Computed values

[PBE0@PBE] CaGaGeH (space group P3m1, trigonal), (11-20) slab, t_film = 6.2 Å: calculated smallest direct gap = 1.588 eV
[DFT-HSE06] β-GaSe, freestanding sheet, 2-layer: calculated smallest direct gap = 2.426 eV [experiment: bulk GaSe (P63/mmc): smallest direct gap = 1.97 eV (powder, diffuse reflectance)]
[r2SCANh] TaVO₅ (space group P2₁/m, monoclinic), (010) slab, t_film = 3.7 Å: calculated smallest direct gap = 3.147 eV
[HSE06@PBE] Ge₂Si₃ (space group C2/m, monoclinic): calculated smallest direct gap = 1.401 eV
[SCAN] AgSbBr4 (space group P2/m): calculated smallest direct gap = 1.583 eV
[HSE06@PBE] Li₂TaNbO₆ (space group R-3, rhombohedral): calculated smallest direct gap = 4.913 eV
[HSE06@PBE] Si (space group C2/m, monoclinic), (001) slab, 14.1-Å-thick slab passivated with hydrogen: calculated smallest direct gap = 1.583 eV [experiment: bulk Si (Fd-3m): smallest direct gap = 3.5 eV (single crystal, approximate)]
[DFT-PBE] Sn₂STe (space group R-3m, rhombohedral), (11-20) slab, t_film = 4.3 Å: calculated smallest direct gap = 1.334 eV
[HSE06@PBE] anticotunnite Na₂S, (001) slab, t_film = 16.6 Å: calculated smallest direct gap = 2.906 eV
[DFT-HSE06] 1T-SnSe₂, freestanding sheet, layer count 1: calculated smallest direct gap = 1.803 eV [experiment: bulk SnSe2 (P-3m1): smallest direct gap = 1.62 eV (optical measurement)]
[B3LYP] CoP2 (space group P21/c), (010) surface, 11.1 Å film (remark: doubtful: the step to a band edge, which was taken from another method's bands, may not hold here): calculated smallest direct gap = 1.238 eV [experiment: bulk CoP2 (P21/c): band gap = 0.34 eV (powder, temperature dependence of resistivity)]
[DFT-HSE06] KYS2 (space group R-3m), (11-20) surface, 6.1 Å film: calculated smallest direct gap = 2.819 eV
[HSE06@PBE] SnGeSi₄ (space group Imm2, orthorhombic), (010) slab, 18.0-Å-thick slab passivated with hydrogen: calculated smallest direct gap = 0.952 eV
[PBE0@PBE] InAl₂Sb₃ (space group P3m1, trigonal), (11-20) slab, t_film = 9.0 Å: calculated smallest direct gap = 2.364 eV
[DFT-PBEsol] Ga₂Al₃NP₄ (space group Cm, monoclinic), (010) slab, t_film = 5.6 Å: calculated smallest direct gap = 0.731 eV
[HSE06@PBE] LiInO₂ (space group I4₁/amd, tetragonal), (110) slab, t_film = 7.7 Å: calculated smallest direct gap = 2.950 eV